Computed values

[r2SCAN] orthorhombic PtRhSi [Pnma], spin-unpolarized: shear modulus = 52 GPa, Young's modulus = 146 GPa
[r2SCAN+rVV10] hexagonal boron oxide [P63/m]: calculated least direct gap = 7.31 eV
[r2SCAN] W2Mn3B5 [Amm2]: volume = 9.4 Å³ per atom
[HSE06] tetragonal F7RbTl2 [I4/mmm]: calculated least direct gap = 3.61 eV
[r2SCAN+rVV10] CsPdCl3 [Pm-3m]: density = 4.61 g/cm³, energy above competing phases = -44 meV/atom, cohesive energy = 3.27 eV/atom
[r2SCAN] orthorhombic As3Be2CsGe [Ama2]: density = 4.90 g/cm³, cohesive energy = 3.29 eV/atom
[r2SCAN] tetragonal B2Rh2Sr [I4/mmm]: net magnetic moment = 0.00 μB per atom
[r2SCAN] trigonal Ba2La2Rh7 [P-3m1]: net magnetic moment = 0.00 μB per atom
[HSE06] rhombohedral Cr2Se6V3 [R-3]: calculated least direct gap = 1.38 eV
[r2SCAN] monoclinic Fe2KRbS4 [C2]: formation energy = -1.05 eV per atom
[r2SCAN+U] KFeSiO4 [I-4]: largest atomic moment = 3.84 μB, magnetisation = 0.00 T, lead of parallel spins over the best other order = -10.3 meV per magnetic atom
[r2SCAN+rVV10] tetragonal chromium(II) iodide [I41/amd]: volume = 33.0 Å³ per atom [observed: CrI2 (Cmc21): volume = 33.43 Å³/atom (diffraction)]